Calculated properties

Ac2ZnTiO6 (Fm-3m)
functional: r2SCANh
calculated VBM–CBM gap: 4.3 eV

Cs2PtF6 (Fm-3m)
functional: DD-r2SCANH with spin-orbit coupling
calculated VBM–CBM gap: 8.2 eV

LiTcO2F4 (P-42_1m)
functional: HSE06+D3
calculated VBM–CBM gap: 4.4 eV

face-centered cubic Ac, without spin polarization
functional: DFT-r2SCAN
calculated VBM–CBM gap: 0.0 eV

KW2As2 (I4/mmm)
functional: DFT-r2SCAN
calculated VBM–CBM gap: 0.0 eV

Cs2Sn2O3 (Pmn21)
functional: DFT-HSE06
calculated VBM–CBM gap: 3.3 eV

TaNi2 (I4/mmm)
functional: DFT-PBE
calculated VBM–CBM gap: 0.0 eV

Cu4Zn4Sc2S9 (P3m1)
functional: DFT-r2SCAN
calculated VBM–CBM gap: 0.0 eV

Cs3Cu5O4 (C2/m)
functional: DFT-HSE06
calculated VBM–CBM gap: 2.5 eV

TaV2SbO10 (P2_1/c)
functional: r2SCAN+rVV10
calculated VBM–CBM gap: 3.0 eV

BaScCu8 (P6/mmm)
functional: DFT-r2SCAN
calculated VBM–CBM gap: 0.0 eV

half-Heusler LuNiBi
functional: DFT-HSE06
calculated VBM–CBM gap: 0.2 eV

Y2ON (P4/mmm)
functional: DFT-r2SCAN
calculated VBM–CBM gap: 0.0 eV

wurtzite ZnTe (P63mc)
functional: HSE06+D3
calculated VBM–CBM gap: 2.5 eV
observed: ZnTe (P63mc): band gap = 2.3 eV (nanostructure, micro-photoluminescence of single nanowires at room temperature)

yttrium gallium garnet (Y3Ga5O12)
functional: DFT-HSE06
calculated VBM–CBM gap: 5.3 eV
observed: band gap = 6.6 eV (garnet, 298 K)

ordered K0.25Li0.75NbO2 (P-3m1)
functional: DFT-r2SCAN
calculated VBM–CBM gap: 1.8 eV